First-principles data

PET-MAD-S 1.6 (machine-learned potential) predicts that the point defect Se_As (site 4 of 5) in In6As5Sb in #6 (1 in 10) has a substitutional energy of -0.51 eV.

r²SCAN+rVV10 gives a freestanding sheet of Hf2SSe2Te an EA of 4.83 eV.

LDA predicts that Mg3Ni20B6 in #225 (remark: doubtful) has a DOS near EF (about ±0.4 eV) of 0.718 states/eV per atom.

PBE+D3(BJ) predicts that a freestanding sheet of 1T-TiSe2 (1 layer) has a cleaving energy of 0.57 J m⁻².

r2SCAN gives MgZnSi2N4 in #7 (remark: doubtful: it includes the strain energy of another functional's geometry) an enthalpy of formation of -1.13 eV per atom.

rVV10 predicts that Ge2SnN4 in #160 has a cell volume per atom of 11.8 Å³/atom.

PBE+D3(BJ) predicts that a sheet of NaSbSeTe in Pmn21 (2 layers) has a cleaving energy of 0.55 J m⁻².

HSE06@PBE predicts that the (100) surface of matlockite PbFCl in P4/nmm (8.0 Å film) has an EA of 2.50 eV.

MACE-MPA-0 (machine-learned potential) predicts that the (11-20) surface of SnSe2 in P6222 (10.0 Å film) has a γ_surf of 0.23 J m⁻².

PBEsol gives the point defect Fe_Pd (site 2 of 2) in Rb2Pd3Se4 in #70 (1 in 12) a net μ_spin per cell of 2 Bohr magnetons and a maximum spin magnetic moment on a single atom of 2.023 Bohr magnetons.

LDA gives the In2Ga2AlP5 (11-20) surface in #160 (7.9 Å film) a VBM depth below vacuum of 5.53 eV.

PET-MAD-S 1.6 (machine-learned potential) predicts that L12 Pd3Sn in Pm-3m has a cell volume per atom of 16.1 Å³/atom. In experiments on Pd3Sn (Pm-3m), the volume is 15.71 Å³/atom (diffraction).

r2SCAN predicts that MoWB8 in P-1 has a DOS near EF (about ±0.4 eV) of 0.091 states/eV per atom.

PBE+D3(BJ) gives a freestanding sheet of WMoSe4 in #12 (2 layers) a cleaving energy of 0.58 J m⁻².

PBEsol predicts that the (001) surface of beta-MoB in Cmcm (4.6 Å film) has a γ_surf of 3.81 J m⁻².

MACE-MPA-0 (machine-learned potential) gives O substituting for P (next to 2 Al and 2 Ga) in Ga3Al5P8 in P3m1 (1 in 16) a substitutional energy of -1.97 eV.

PBE+D3(BJ) predicts that a freestanding sheet of tetragonal FeTe (1 layer) has a mean nearest-neighbour (NN) spacing of 2.546 angstrom, a vertical height h between the lowest and highest atoms of 3.702 angstrom and a lattice parameter a of 3.567 angstrom.

PBE predicts that a neutral C vacancy (3-fold site) in WSiC2 in R3m (28-atom cell) has a DOS near EF (about ±0.4 eV) of 0.327 states/eV per atom.

LAK gives ZrSnS4 in #12 (remark: doubtful: it includes the strain energy of another functional's geometry) an enthalpy of formation of -1.10 eV per atom.

rev-vdW-DF2 gives the WPt (001) surface in #51 (10.0 Å film) a work function Φ of 5.42 eV.

PBE predicts that the PtNi2 (001) surface in #71 (3.9 Å film) has a work function Φ of 3.79 eV.

r2SCAN gives the SnSi3C2Ge2 (11-20) surface in #156 (9.1 Å film) (remark: doubtful: the gap is so narrow that the bands may be crossed or inverted) a theoretical Eg (direct) of 0.219 eV.

PBE gives Zn2Ge2AsP3 in #5 an enthalpy of formation of -0.21 eV per atom.

revPBE predicts that the point defect Fe_W in a sheet of VWS2Se2 (25% Fe) (remark: doubtful) has a DOS near EF (about ±0.4 eV) of 0.320 states/eV per atom.

PBE+D3(BJ) gives the InGaSbAs (11-20) surface in #160 (6.6 Å film) an EA of 4.48 eV.

LDA predicts that the Si (001) surface (14.9 Å film, hydrogen-capped) (remark: doubtful: it includes the strain energy of another functional's geometry) has an E_surf with the bulk solid and H2 molecules as reference states of 0.341 J m⁻².

r²SCAN+D3(BJ) gives orthorhombic SiP a theoretical Eg (direct) of 1.530 eV. In the lab, it shows a band gap of 1.71 eV.

HSE03 predicts that the (100) surface of In2GaAs3 in I-4m2 (4.2 Å film) has a theoretical bandgap energy of 1.68 eV.

MACE-MPA-0 (machine-learned potential) gives the point defect O_N (next to 5 Ti and 1 Zr) in ZrTi3N4 in #65 (1 in 16) a substitutional energy of -1.79 eV.

r²SCAN+D3(BJ) gives CaCdSn2O6 in #146 (remark: doubtful: it includes the strain energy of another functional's geometry) an enthalpy of formation of -2.10 eV per atom.

r²SCAN+D3(BJ) gives Mo4Se5S3 in #8 a lattice parameter a of 26.21 angstrom, a unit-cell parameter b of 3.251 angstrom and a unit-cell edge length c of 5.622 angstrom.

LDA predicts that Cs2SiCl6 in #225 has an electron band mass of 0.66 m0.